At the hybrid DFT (HSE06) level, a sheet of Ga2SbPSe6 shows a calculated minimum vertical band gap of 1.758 eV.
At the DFT-PBE level, Bi4PO4I (C2/m, monoclinic) shows a cell volume per atom of 20.6 Å^3/atom.
At the SevenNet-l3i5 (machine-learned potential) level, ordered Ga0.25In0.75N (P-43m, cubic) shows a GH of 56.30 GPa, a polycrystalline Young's modulus (Hill) of 148.6 GPa, an elastic stiffness constant C11 of 178.8 GPa, an elastic stiffness constant C12 of 116.9 GPa, an elastic stiffness constant C44 of 84.00 GPa and a VRH Poisson's ratio of 0.320.
According to DFT-PBE, wurtzite gallium(III) antimonide (P63mc, hexagonal) has a cell volume per atom of 30.0 Å^3/atom.
At the PET-MAD-S 1.6 (machine-learned potential) level, LaScAlN3 (P3m1, trigonal) shows a bulk modulus of 166 GPa.
At the SevenNet-0 (machine-learned potential) level, ScGa2AlO6 (R3) shows an elastic stiffness constant C44 of 73.98 GPa, a VRH Poisson's ratio of 0.317, a polycrystalline longitudinal sound velocity of 7.860 km s⁻¹, a transverse elastic wave velocity in the polycrystal of 4.072 km s⁻¹ and a ΘD (elastic) of 625.6 K.
At the DFT (r2SCAN) level, Pt5Se4 (P21/c, monoclinic) (-1.5% (001) biaxial strain) shows an electronic DOS in a window of about ±0.4 eV centered on the Fermi energy of 0.296 states/eV per atom, a strain energy of 6.687 meV/atom and a direction-averaged in-plane stress σip (positive for tension) of -3.863 GPa.
According to PW91, tetragonal BaTiO3 (P4mm) (+1% uniaxial strain along [001]) (remark: without LO-TO splitting) has a highest phonon wavenumber at q = 0 (without LO–TO splitting) of 557 cm^-1. When unstrained BaTiO3 (P4mm) is measured, the highest zone-centre phonon is 515 cm⁻¹ (single crystal, Raman).
According to PET-OMAD-S+D3(BJ) (machine-learned potential), YInAl2O6 (R32, rhombohedral) (-1% (0001) biaxial strain) has a cell volume per atom of 9.7 Å^3/atom.
According to DFT-PBE, SrAl2TiO6 (P4/mmm, tetragonal) has a formation energy of -2.62 eV atom⁻¹.
At the DFT-PBE level, Mg2CdZnO4 (P4/mmm, tetragonal) (-0.5% (100) biaxial strain) shows a calculated minimum vertical band gap of 2.042 eV.
At the PBE+D3(BJ) level, GaBNSb (P-6m2, hexagonal) (remark: doubtful) shows an electronic DOS in a window of about ±0.2 eV centered on the Fermi energy of 0.020 states/eV per atom.